Compound & Space group & System & Functional & Remark & Calculated band gap [eV] & observed \\
\hline
orthorhombic TiZr2HfO8 & No. 21 & - & GW (G₀W₀@PBE) & - & 4.8 & - \\
rhombohedral Nb2Sr3O8 & No. 166 & - & PBE0 & - & 6.6 & - \\
β-tin Si & No. 141 & - & PBE & - & 0.0 & Si (Fd-3m): band gap 1.17 eV (0 K) \\
SnZrS4 & - & two-dimensional structure & LDA & doubtful: the gap is so narrow that the bands may be crossed or inverted & 0.1 & - \\
cubic TiZr3O8 & No. 215 & - & HSEsol & - & 5.1 & - \\
orthorhombic ZnAgPt2 & No. 47 & +2% equibiaxial strain in (100) & PBEsol & - & 0.0 & - \\
cubic SnK4S4 & No. 215 & - & HSE06@PBE & - & 3.0 & - \\
monoclinic Zn2Cd3S3Se2 & No. 8 & shear strain of +1.12% between the [001] and [010] directions & PBEsol & - & 0.9 & - \\
orthorhombic NbTa2AsO10 & No. 38 & -1.5% equibiaxial strain in (001) & optB88-vdW & - & 3.1 & - \\
trigonal AlCuNi & No. 156 & +3.6% equibiaxial strain in (10-10) & PBE & - & 0.0 & - \\
tetragonal PbMg2Sr & No. 123 & - & PBEsol & - & 0.0 & - \\
hexagonal MoW3S8 & No. 187 & shear strain of +1.5% between the [1-100] and [0001] directions & HSE06@PBE & - & 1.3 & Mo0.25W0.75S2 (alloy, P63/mmc): band gap 2.27 eV (1 layer, 300 K, scanning tunnelling spectroscopy) \\
cubic WMoNa4O8 & No. 216 & - & HSE06@PBE & - & 6.4 & - \\
monoclinic BiAsN2F2 & No. 15 & - & optB88-vdW & doubtful: the k-points may have missed a band edge, or a crossing of bands & 2.1 & - \\
orthorhombic Sn8AuPd & No. 21 & -2.25% equibiaxial strain in (001) & r²SCAN & - & 0.0 & - \\
trigonal Sc2Ge2Te5 & No. 164 & - & PBEsol0 & - & 1.7 & - \\
CdCoO2 & P-4m2 & -0.5% uniaxial strain along [110] & PBEsol & - & 0.0 & - \\
tetragonal NbYO4 & No. 115 & - & HSE06@PBE & - & 3.8 & NbYO4 (monoclinic fergusonite, C2/c): band gap 4.56 eV (powder, 300 K, diffuse reflectance) \\
rhombohedral TiBaO3 & - & shear strain of +4.5% between the [0001] and [11-20] directions & GW (G₀W₀@LDA) & - & 4.0 & TiBaO3 (P4mm): band gap 3.3 eV (n-type) \\
lonsdaleite (C) & - & -4.5% equibiaxial strain in (10-10) & non-SCC DFTB (tight binding) & - & 7.2 & unstrained C (diamond, Fd-3m): band gap 5.5 eV \\
tetragonal CoF2 & No. 136 & in the MnF2 lattice & PBEsol+U & - & 3.7 & - \\
rutile GeO2 & P42/mnm & -2% biaxial strain in the (001) plane & PBE & - & 1.4 & unstrained GeO2 (rutile, P42/mnm): band gap 4.68 eV (10 K, optical absorption) \\
monoclinic Sn2Ge2Se3Te & No. 6 & - & GW (G₀W₀@PBE) & - & 0.6 & - \\
trigonal AlGa5In2P8 & No. 156 & - & HSE06@PBE & - & 1.5 & - \\
BiSbSeTe2 & R3m & - & GW (G₀W₀@PBEsol) & doubtful: the gap is so narrow that the bands may be crossed or inverted & 0.1 & - \\
Ge2SSe & R-3m & - & r²SCAN & - & 0.0 & Ge2SSe (alloy, Pnma): band gap 1.28 eV (optical absorption) \\
SnO2 & - & two-dimensional structure, in the PtO2 lattice & r²SCAN+rVV10 & - & 3.8 & - \\
hexagonal Mn3W2Si & No. 194 & - & AM05 & - & 0.0 & - \\
tetragonal Al2BiLaO6 & No. 132 & -3% equibiaxial strain in (001) & HSE06@PBE & - & 4.0 & - \\
hexagonal W5Ge3 & No. 193 & - & rev-vdW-DF2 & - & 0.0 & - \\
orthorhombic Hf3ZrO8 & No. 65 & - & PBE0@PBE & - & 6.4 & - \\
InGa5N6 & Cm & - & r²SCAN & - & 1.6 & - \\